Computed values

At the SCAN level, CrHfN3Zr in No. 156 (remark: not the ground state) shows a density of states within about 0.2 eV of the Fermi level of 0.271 states/eV per atom, a spin polarisation near the Fermi level of -11.56 % and a largest spin moment on one atom of 2.296 μB. At the r²SCANh level, O8ScSi2Ta in No. 119 (+0.75% biaxial strain in the (110) plane) shows a computed smallest direct gap of 5.318 eV. According to B3LYP, HfSnO4 in Pmmn has a computed smallest direct gap of 3.832 eV. According to PET-OMat-S (machine-learned potential), Ta2O5 in Pbam has a volume of 18.2 Å³ per atom. As measured, Ta2O5 (Pmmm) has a volume of 12.73 Å³/atom (diffraction). According to WC, KNi2Se2 in No. 139 has a density of states within about 0.2 eV of the Fermi level of 1.081 states/eV per atom. At the PET-OMat-S (machine-learned potential) level, O8TaTi2V in No. 47 shows a bulk modulus of 203 GPa. According to revPBE, a sheet of ordered AlSe0.5S0.5 has a lowest optical phonon at the zone centre (negative if imaginary) of 72.32 cm⁻¹. At the LDA level, O9ReW2 in No. 65 (+0.75% uniaxial strain along [100]) shows a computed band gap of 0.00 eV. At the GGA-PBEsol level, BaTl2 in P63/mmc (+0.5% biaxial strain in the (0001) plane) shows a computed band gap of 0.00 eV. At the r²SCAN+rVV10 level, ordered WSe1.25Te0.75 in No. 156 (-1.5% uniaxial strain along [1-100]) shows a hole mass (harmonic mean over directions) of 1.019 m_e. According to vdW-DF-cx, ordered GeS0.6Te0.4 in No. 166 has a volume of 22.7 Å³ per atom. According to MACE-MPA-0 (machine-learned potential), Co6Ga2GeMn3 in No. 164 has a shear modulus (Hill average) of 91.16 GPa, a Young's modulus (Hill average) of 233.5 GPa, an elastic constant C11 of 338.8 GPa, an elastic constant C12 of 115.3 GPa, an elastic constant C13 of 79.59 GPa and an elastic constant C33 of 369.6 GPa. According to GGA-PBEsol, Ag3AsCa3PSb in No. 174 (+0.5% biaxial strain in the (0001) plane) has an energy relative to the unstrained cell of 0.363 meV/atom and a mean in-plane stress, positive in tension of 0.583 GPa. At the GGA-PBEsol level, AlLiLu4Te8 in No. 216 shows an energy of formation of -1.07 eV per atom. According to r²SCAN, KCu2NbSe4 in Ama2 (-0.8% biaxial strain in the (001) plane) (remark: doubtful) has a hole mass (harmonic mean over directions) of 0.928 m_e. According to MACE-MPA-0 (machine-learned potential), CHf3N2 in No. 164 has an elastic constant C44 of 170.2 GPa, a Poisson's ratio (Hill average) of 0.249, a longitudinal speed of sound in a polycrystal of 6.047 km/s, a transverse speed of sound in a polycrystal of 3.494 km/s and an elastic Debye temperature of 506.2 K. According to LDA, ordered AlP0.25As0.25Sb0.5 in No. 160 has a volume of 24.6 Å³ per atom. At the GGA-PBEsol level, Zn2SSe in R3m shows a bulk modulus of 71 GPa. At the rVV10 level, ordered PbS0.25Se0.25Te0.5 in No. 6 shows a hole mass (harmonic mean over directions) of 0.167 m_e. According to LDA, MoN3TaW in No. 146 (remark: doubtful: the average over energy may be far from the value at the Fermi level itself, and can even change the other way) has a density of states within about 0.2 eV of the Fermi level of 0.482 states/eV per atom. According to optB88-vdW, Ge7SiSn4 in No. 156 (+0.8% biaxial strain in the (0001) plane) has a density of states within about 0.4 eV of the Fermi level of 0.134 states/eV per atom. At the GGA-PBEsol level, Co7Mo3Nb2W in No. 160 shows a volume of 12.6 Å³ per atom. According to REBO (force field), a sheet of molybdenum disulfide (MoS2) (+1.5% biaxial strain in its plane) has an energy relative to the unstrained cell of 7.930 meV/atom and a mean in-plane stress, positive in tension of 2.842 N/m. At the HSE03 level, Co3F8Zn in No. 10 shows a largest spin moment on one atom of 2.799 μB. According to GGA-PBEsol, Co2O4PbPd in No. 10 has a mean distance from the Pd site to its 2 nearest neighbours of 2.176 Å. At the LDA level, As2Pd in No. 139 shows a density of states within about 0.2 eV of the Fermi level of 0.411 states/eV per atom and a mean Fermi velocity of 7.894 10⁵ m/s. According to GGA-PBE, O10Ta3V in No. 38 (+0.75% biaxial strain in the (100) plane) has an energy relative to the unstrained cell of 0.997 meV/atom and a mean in-plane stress, positive in tension of 1.575 GPa. At the GGA-PBEsol level, S8Sn3Zr in No. 166 (+2.4% uniaxial strain along [0001]) shows a volume of 23.5 Å³ per atom. According to r²SCAN, Ba2O6SnTi in No. 123 (+0.8% biaxial strain in the (001) plane) has a strain normal to the (001) plane of -0.535 %. According to r²SCAN+rVV10, Nb2TiVO8 in C2/m has a density of states within about 0.4 eV of the Fermi level of 0.332 states/eV per atom, a spin polarisation near the Fermi level of 60.21 % and a largest spin moment on one atom of 1.916 μB. At the r²SCAN level, Al2LuO6Y in No. 44 shows a bulk modulus of 209 GPa. According to PET-OMAD-S (machine-learned potential), InSbSe3 in No. 160 (remark: without LO-TO splitting) has a top optical phonon of 193 cm⁻¹.